Computed values

CsRhPb4 (I4/mcm)
functional: DFT-PBE
crystal density: 8.25 g/cc
cohesive energy (E$_{coh}$): 3.19 eV atom⁻¹
density of states at the Fermi energy: 0.26 per eV per atom

K3PO4 (Pmmn)
functional: DFT-r2SCAN
V/N: 16.6 Å3/atom

Al2 C5 Ti2 W4 (P-6m2)
functional: DFT-PBEsol
heat of formation: -0.44 eV atom⁻¹

YAl2Si2 (P-3m1), (11-20) surface
functional: DFT-r2SCAN
work function φ: 4.12 eV

dihafnium selenide (Hf$_2$Se) (P6$_3$/mmc), (0001) slab
functional: DFT-r2SCAN
surface energy σ: 1.26 J/m^2

Ru2 Si2 Th1 (I4/mmm)
functional: DFT-r2SCAN
crystal density: 9.43 g/cc
cohesive energy (E$_{coh}$): 6.56 eV atom⁻¹
density of states at the Fermi energy: 0.45 per eV per atom

Ir1 Si1 Th1 (P4/nmm)
functional: DFT-PBE
maximum on-site magnetic moment: 0.18 μB
magnetisation μ$_{0M}$: 0.00 T
absolute DOS spin polarization at E$_F$: 0.0 %
energy of the lowest non-ferromagnetic order relative to the ferromagnetic state: -0.8 meV per magnetic atom

Cs1 N5 Y1 Zr3(0001) surface (P6$_3$mc), another cut
functional: r²SCAN+rVV10
surface energy σ: 1.21 J/m^2

Ba2 C6 Cs2 Mg3 O18 (R-3)
functional: HSE06+D3
heat of formation: -2.18 eV atom⁻¹

PrCuGaGe2 (I4mm)
functional: DFT-r2SCAN
crystal density: 7.26 g/cc
energy above the lowest-energy combination of other phases: 82 meV atom⁻¹
density of states at the Fermi energy: 0.26 per eV per atom

Ba2N (R-3m)
functional: vdW-DF3-opt2
V/N: 33.7 Å3/atom
observed: volume 35.03 Å³/atom (293 K, diffraction)

Ta3Ru2CuSn3 (Cc)
functional: DFT-r2SCAN
shear modulus: 72 GPa
Young's modulus (Y): 189 GPa

cadmium orthogermanate (Cd$_2$GeO$_4$) (Pna2$_1$)
functional: DFT-r2SCAN
magnetic moment per atom: 0.00 μB/atom

La1 Si1 Tc1(001) surface (P4/nmm)
functional: DFT-r2SCAN
surface energy σ: 0.41 J/m^2

B1 H1 Ti1 (Cmcm)
functional: DFT-r2SCAN
V/N: 7.9 Å3/atom

Ba1 O3 Po1 (P2$_1$/m)
functional: DFT-HSE06
computed smallest direct band-gap energy E$_g$,dir: 2.38 eV